First-principles data

compound & space group & system & theory & remark & result & observed \\
\hline
Fe$_{6}$Ni$_{3}$SiGe$_{2}$ & Imm2 & - & r2SCAN & - & ρ 8.199 g/cc; avg. NN distance r$_{NN}$ 2.445 Å; unit cell dimension a 4.027 Å; lattice parameter b 12.08 Å; c 5.701 Å; average distance between Ge and its 8 nearest neighbours 2.481 Å & - \\
Mg2Cd3SeTe4 & R3m & - & HSE06 & - & theoretical energy band gap 1.49 eV & - \\
NaAuBaSe2 & P2/c & - & r2SCAN & - & static relative permittivity 10.4 & - \\
Mg$_{2}$Cd$_{3}$Se$_{2}$S$_{3}$ & Cm & - & AM05 & doubtful: it includes the strain energy of another functional's geometry & E$_{form}$ -0.85 eV atom⁻¹ & - \\
Ti2NiH2 & I4/mmm & - & r2SCAN & - & lowest optical phonon frequency at Γ (imaginary shown as negative) 177.8 1/cm & - \\
Si$_{3}$Ge$_{2}$Sn & I-4m2 & -2.4% strain applied along the [001] axis & vdW-DF3-opt2 & - & volume 23.1 Å3/atom & - \\
beta-TaNO & P21/c & +2% biaxial strain in the (001) plane & r²SCAN+D3(BJ)-ATM & - & theoretical energy band gap 2.26 eV & unstrained TaNO (P21/c): optical gap 2.4 eV (at an unstated temperature, by diffuse reflectance) \\
CdAt2 & R-3m & - & optB88-vdW & - & E$_{form}$ -0.68 eV atom⁻¹ & - \\
Mg2CdZn2Se5 & R3m & +1% biaxial strain in the (0001) plane & r2SCAN & - & elastic strain energy 1.588 meV/atom; mean in-plane stress (negative in compression) 0.993 GPa & - \\
chalcopyrite magnesium germanium phosphide & - & biaxially strained by +2% in the (100) plane & LDA & - & elastic strain energy 4.956 meV/atom; mean in-plane stress (negative in compression) 1.837 GPa & - \\
BaGaTaO$_{5}$ & C2/c & - & r2SCAN & - & static relative permittivity 21.8 & - \\
RaAl2Br6 & R3 & - & HSE06+D3(BJ) & - & electron effective mass 1.64 m0 & - \\
SnGeSi$_{6}$ & P-42m & biaxially strained by +1.2% in the (001) plane & r²SCANh & - & theoretical energy band gap 0.82 eV & - \\
HfTaAsP & P63mc & - & MS2 & - & volume 17.5 Å3/atom & - \\
Ca2AuPd & P4/mmm & - & PBEsol & without LO-TO splitting & ω$_{max}$(Γ) 209 1/cm & - \\
Hg$_{2}$Br$_{3}$I & Cm & under 0.5 GPa & r²SCAN+rVV10 & - & theoretical energy band gap 1.87 eV & - \\
Ti$_{2}$Ni$_{2}$Cu$_{2}$InAl & P-4m2 & - & r²SCAN+rVV10 & - & volume 13.5 Å3/atom & - \\
TaMoInC & P-3m1 & - & PBEsol & - & bulk resistivity at room temperature 36.4 μΩ-cm & - \\
AsPO$_{2}$F$_{6}$ & P-1 & under 8 GPa & HSE06+D3(BJ) & - & lowest optical phonon frequency at Γ (imaginary shown as negative) 64.24 1/cm & - \\
NdInOSe2 & P4/nmm & at 4.5 GPa & PBEsol & - & theoretical energy band gap 0.00 eV & - \\
NaLi$_{2}$Sb & Fm-3m & - & r²SCAN+D4 & doubtful: it includes the strain energy of another functional's geometry & ΔE$_{mix}$ vs. Fm-3m Li$_{3}$Sb and Fm-3m Na$_{3}$Sb -29.34 meV/atom & - \\
Cs$_{2}$CaCdBr$_{6}$ & Fm-3m & - & r²SCAN+rVV10 & doubtful: it includes the strain energy of another functional's geometry & E$_{form}$ -2.04 eV atom⁻¹ & - \\
Pd$_{6}$CuNiZn$_{4}$ & I4/mmm & - & HSE06 & doubtful: a missing or small moment may come from starting with too little spin, or none & volume 13.8 Å3/atom & - \\
MgPd$_{2}$ & Fd-3m & - & MACE-MPA-0 (machine-learned potential) & without LO-TO splitting & ω$_{max}$(Γ) 290 1/cm & - \\